Calculated properties

r2SCAN+D3(BJ)-ATM run on tetragonal KRbH2F4 (No. 97), at a pressure of 8 GPa finished: static k value = 5
PBEsol run on K2SrSnTe4 (I-42m), +0.75% uniaxial strain along [100] (remark: doubtful) finished: static k value = 12
r2SCAN run on tetragonal Cd4SeTe3 (No. 121) (remark: doubtful) finished: static k value = 11
PBEsol run on K3RbGe2As4 (Cm), +2% uniaxial strain along [100] (remark: doubtful) finished: static k value = 12
PBEsol run on hexagonal CaO (No. 194), (0001)-plane biaxial strain: +0.75% finished: static k value = 14 [lab value: unstrained CaO (Fm-3m): static permittivity 11.1 (infrared dielectric response)]
r2SCAN run on monoclinic Ba2HgO2Br2 (No. 12) finished: static k value = 10
PBEsol+D3(BJ) run on cubic BaRaCaWO6 (No. 216) finished: static k value = 31
r2SCAN run on monoclinic PbBiO2F (No. 11) finished: static k value = 27
r2SCAN+D3(BJ) run on MgHe2TiF6 (Fm-3m) finished: static k value = 6
PBEsol run on delafossite CuAlO2 (No. 166), +1.6% strain along [11-20], no Poisson relaxation finished: static k value = 10 [lab value: unstrained CuAlO2 (R-3m): static permittivity 9.3 (single crystal, in the basal plane, infrared reflectance and fringe fit)]
PBEsol run on orthorhombic Mg2Be3S4Se (No. 44) finished: static k value = 8
PBEsol run on orthorhombic TiO2 (No. 33), -1% axial strain in the [010] direction finished: static k value = 7 [lab value: unstrained TiO2 (rutile, P42/mnm): static permittivity 100 (static)]
r2SCAN run on rhombohedral NaPCO (No. 148) finished: static k value = 6
PBEsol run on rhombohedral MgCdPt2O6 (No. 146), at the lattice parameters of MgZnPt2O6 (remark: doubtful) finished: static k value = 14
PBEsol run on monoclinic TaBiO5 (No. 15) (remark: doubtful) finished: static k value = 10
PBEsol run on cubic BPO4 (No. 216) finished: static k value = 5
PBEsol run on Cu2ZnSiS4 (Pmn21), +1.5% biaxial strain in the (001) plane, other dimensions held (remark: doubtful) finished: static k value = 10
r2SCAN run on CdGa2Se4 (P-42m), on the lattice of CdGa2S4 finished: static k value = 10 [lab value: unstrained CdGa2Se4 (I-4): static permittivity 8.2 (along c)]
r2SCAN run on rhombohedral CsAgF2 (No. 166), at the lattice parameters of RbAgF2 finished: static k value = 4
PBEsol run on LuSeF (Cmcm) finished: static k value = 13
r2SCAN run on monoclinic Sr6Sb2AsBr3 (No. 12) finished: static k value = 13
r2SCAN+D3(BJ)-ATM run on RbLiMgSe2 (I-4m2) finished: static k value = 8
PBEsol run on monoclinic Rb2NaRhI4Br2 (No. 12), at a pressure of 4 GPa (remark: doubtful) finished: static k value = 10
PBEsol run on tetragonal LuSi2TaO8 (No. 119) finished: static k value = 13
r2SCAN+D3(BJ) run on rhombohedral Ag2HfWO6 (No. 148) finished: static k value = 104
r2SCAN+D3(BJ) run on wolframite-type ScTaO4, -2% axial strain in the [100] direction finished: static k value = 22
PBEsol run on cubic LiTiPtGa (No. 216) finished: static k value = 28
r2SCAN run on monoclinic Li3TaO4 (No. 12), (001)-plane biaxial strain: +1% finished: static k value = 47
LDA run on trigonal Li2BaCaP2 (No. 164) (remark: doubtful) finished: static k value = 27
PBEsol run on orthorhombic ScCuSnS3 (No. 40) (remark: doubtful) finished: static k value = 63
PBEsol run on monoclinic Lu2ZrO5 (No. 15) finished: static k value = 20
PBEsol run on Be3CdSeTe3 (R3m), on the lattice of Be3ZnSeTe3 (remark: doubtful) finished: static k value = 10